First-principles data

| Formula | Symmetry | System | observed | Method | Remark | Result |
|---|---|---|---|---|---|---|
| PdNiSn4 | P4/mmm | at 2 GPa | - | r2SCAN meta-GGA | - | volume change -2.102 % |
| 1T-manganese diselenide | - | - | - | r2SCAN+rVV10 | - | unit-cell parameter a 3.574 Å; unit-cell parameter c 5.661 Å; density 5.645 g/cc; nearest-neighbor distance averaged over all atoms 2.485 Å; average distance from Mn to its 6 nearest neighbors 2.485 Å |
| diyttrium trisulfide (Y2S3) | C2/c | - | Y2S3 (P21/m): volume = 23.57 Å³/atom (293 K, diffraction) | optB88-vdW | - | atomic volume 25.4 Å³ per atom |
| In2Ga2STe3 | P3m1 | - | - | r2SCAN+D4 | doubtful: it includes the strain energy of another functional's geometry | enthalpy of formation -0.48 eV atom⁻¹ |
| barium fluosilicate (BaSiF6) | R-3 | - | - | r2SCAN+D3(BJ)-ATM | - | wavenumber of the lowest-lying optical phonon at the Brillouin zone centre (negative if imaginary) 62.43 cm^-1; mean high-frequency relative permittivity 2.133; long-wavelength index of refraction (isotropic average) 1.460; n_e − n_o -0.009 |
| KNaCu2Se2 | P-3m1 | -1% (0001) biaxial strain | - | HSE06 hybrid DFT | - | wavenumber of the lowest-lying optical phonon at the Brillouin zone centre (negative if imaginary) 49.73 cm^-1 |
| ScTi2N2 | Immm | - | - | MACE-MPA-0 (machine-learned potential) | - | atomic volume 12.4 Å³ per atom |
| calcium thioaluminate (CaAl2S4) | I422 | at the lattice parameters of SrAl2S4 | - | r2SCAN meta-GGA | - | nearest-neighbor distance averaged over all atoms 2.393 Å; average distance from the Ca site to its 8 nearest neighbors 3.171 Å |
| TaTi5C6 | P-3m1 | - | - | PET-OMat-S (machine-learned potential) | - | enthalpy of formation -0.86 eV atom⁻¹ |
| Hf3AgCu2 | P4/mmm | - | - | SevenNet-l3i5 (machine-learned potential) | - | elastic constant C44 46.80 GPa; ν (Hill average) 0.393 |
| TaMn4Rh | F-43m | - | - | DFT (PBEsol) | - | G_H 123.4 GPa; Hill Young's modulus E_H 324.4 GPa; elastic constant C11 454.0 GPa; elastic constant C12 210.7 GPa; elastic constant C44 124.5 GPa; ν (Hill average) 0.315 |
| K5AgO2S | P4/mmm | - | - | DFT (PBEsol) | - | elastic constant C33 69.61 GPa; elastic constant C44 7.62 GPa; ν (Hill average) 0.304; polycrystalline longitudinal elastic wave velocity v_l 4.152 km/s; polycrystalline shear wave velocity 2.205 km/s; Debye characteristic temperature from elastic data 244.3 K |
| ScHfPtZn | P4mm | - | - | DFT (PBEsol) | - | elastic constant C44 66.01 GPa; ħω_p (directional average) 3.796 eV; ω_p (basal plane) 4.095 eV; Drude plasma energy ħω_p along the c axis 3.115 eV; bulk resistivity × MFP, directional mean 16.39 10⁻¹⁶ Ω m²; product of resistivity and electron mean free path in the ab plane 14.57 10⁻¹⁶ Ω m² |
| Mg4IrAgSn2 | P-6m2 | - | - | PET-OMAD-S (machine-learned potential) | without LO-TO splitting | maximum zone-center phonon frequency (no LO-TO splitting) 297 cm^-1 |
| YPd2Al | P63/mmc | at p = 9 GPa | - | DFT (PBEsol) | - | atomic volume 17.1 Å³ per atom |
| SrAg | R-3m | - | - | DFT (PBEsol) | - | electronic density of states near the Fermi level (within about 0.2 eV) 0.597 states/eV per atom; average band velocity magnitude at E_F 5.222 10⁵ m/s |